First-principles data

crystal	symmetry	case	functional	remark	highest-frequency Γ mode without LO–TO splitting [cm-1]	expt.
Mo3Co2Ni	P-6m2	cell parameters taken from Mo3Ru2Ni	HSE06	doubtful; without LO-TO splitting	276	-
Ga2NAs	P3m1	-	SevenNet-0 (machine-learned potential)	without LO-TO splitting	459	-
zinc sulphide (ZnS)	R3m	+3% biaxial strain parallel to (0001)	r2SCAN	without LO-TO splitting	332	unstrained ZnS (F-43m): highest zone-centre phonon = 276.9 cm⁻¹ (inelastic neutron scattering at room temperature)
KTlGeCl6	F-43m	-	PBEsol	without LO-TO splitting	312	-
TiPtNiZn	I-4m2	uniaxially strained by -2.25% along [100]	HSE06	without LO-TO splitting	281	-
AgAlSiTe4	I-4	-	r2SCAN	without LO-TO splitting	357	-
GaAl2P3	C222	-	r2SCAN	without LO-TO splitting	455	-
Sr5ZnO6	C2/m	-	r2SCAN+D3(BJ)-ATM	without LO-TO splitting	463	-
Ga2AlNSb2	I-4m2	-	r2SCAN	without LO-TO splitting	652	-
TaV2N3	P4/mmm	cell parameters taken from TaNb2N3	PBEsol	without LO-TO splitting	516	-
SrPt4O8	R-3m	-	PBEsol	without LO-TO splitting	536	-
ZrTiSnS6	P3m1	uniaxially strained by +1% along [11-20]	HSE06+D3(BJ)	without LO-TO splitting	390	-
Ga4N2PAs	P3m1	-	PET-OMat-S (machine-learned potential)	without LO-TO splitting	582	-
ordered Hg0.8Zn0.2S	I-4m2	+1% uniaxial deformation along [100], cell otherwise fixed	Stillinger-Weber (force field)	without LO-TO splitting	424	-
LaRu2Si2N	I4/mmm	uniaxially strained by +3% along [110]	r2SCAN	without LO-TO splitting	981	-
NiAs-type BaO	P63/mmc	-	LDA	without LO-TO splitting	440	BaO (Fm-3m): highest zone-centre phonon = 146 cm⁻¹ (infrared TO mode)